Calculations on dreyerite (bismuth orthovanadate) with HSE06+D3 yield a G (polycrystalline average) of 39.4 GPa, an isotropic Young's modulus of 108 GPa, a Poisson coefficient ν in the isotropic approximation of 0.365, an elastic stiffness c11 of 223 GPa, an elastic stiffness c12 of 48.8 GPa and an elastic stiffness c13 of 95.5 GPa.

With PET-OMat (a learned potential that was trained on PBE), at its own relaxed structure and not DFT's, we obtain for B1 magnesia an enthalpy of formation of -2.70 eV atom⁻¹. As measured, it has a formation enthalpy of -601.7 kJ/mol (periclase, 298 K, coarse crystals).

Calculations on caesium thiocyanate [Pnma] with MS2 yield a computed E_g^dir of 4.81 eV.

Calculations on Ba₂In₂Se₅ [Pbca] with r²SCAN+rVV10 yield an enthalpy of formation of -1.52 eV atom⁻¹.

Calculations on Sn2P2S6 [Pc] with PBEsol yield a lattice parameter c of 11.144 Å and a β of 124.43 °. Measurements on Sn2P2S6 (Pc) find a = 6.529, b = 7.485, c = 11.317 Å (on the paper's own axes).

Calculations on monoclinic TaNi₃ with vdW-DF2 yield a net magnetic moment μ of 0.00 μB per atom.

With revPBE, we obtain for α-dibismuth trimolybdenum dodecaoxide an enthalpy of formation of -1.71 eV atom⁻¹.

With DD-RSH-CAM with spin-orbit coupling, we obtain for orpiment (diarsenic trisulfide) (using the r2SCAN-rVV10 relaxed structure) a computed E_g^dir of 3.21 eV. Experiment gives As2S3 (phase not stated) a smallest direct gap of 2.9 eV (single crystal, 10 K, strong direct-transition edge, optical absorption).

With rVV10, we obtain for B2 TiOs [Pm3̄m] an enthalpy of formation of -0.71 eV atom⁻¹.

Calculations on θ-Fe4Al13 [C2/m] with optB86b-vdW yield a cell parameter a of 15.366 Å, a b of 7.999 Å, a lattice parameter c of 12.389 Å and a β of 107.69 °. Experiment gives it a = 15.495, b = 8.084, c = 12.491 Å (monoclinic, powder XRD, on the paper's own axes).

Calculations on Hf₃Si₂ [P4/mbm] with vdW-DF-cx yield a volume of 17.7 Å³ per atom.

With vdW-DF-cx, we obtain for Pb₄Ga₄GeS₁₂ [P4̄2₁c] a volume of 23.1 Å³ per atom. Experiment gives Pb4Ga4GeS12 (P-421c) a volume of 23.43 Å³/atom (293 K, diffraction).

With PBEsol, we obtain for magnesium aluminum oxide spinel a G (polycrystalline average) of 98.0 GPa, an isotropic Young's modulus of 251 GPa, a Poisson coefficient ν in the isotropic approximation of 0.280, an elastic stiffness c11 of 265 GPa, an elastic stiffness c12 of 152 GPa and an elastic stiffness c13 of 152 GPa. When it is measured, the shear modulus is 112 GPa (ceramic, 298 K, extrapolated to zero porosity), the Young's modulus is 238 GPa (ceramic), the Poisson's ratio is 0.26 (spinel, polycrystal, 293 K), the C11 is 282.9 GPa (cubic, single crystal, 298 K) and the C12 is 154 GPa (spinel, single crystal, 298 K, adiabatic).

With rVV10, we obtain for rhodium sesquioxide [R3̄c] an enthalpy of formation of -0.88 eV atom⁻¹. As measured, Rh2O3 (phase not stated) has a formation enthalpy of -383 kJ/mol (298 K).

Calculations on antimony selenide iodide [Pnma] with r²SCANh yield a highest Γ-point phonon frequency including LO-TO splitting of 231 cm^-1.

With B3LYP, we obtain for CaZn₂N₂ [P3̄m1] a computed E_g^dir of 2.12 eV. In the lab, it shows a band gap of 1.98 eV (trigonal, isostructural to CaMg2N2, ceramic, 10 K, photoluminescence).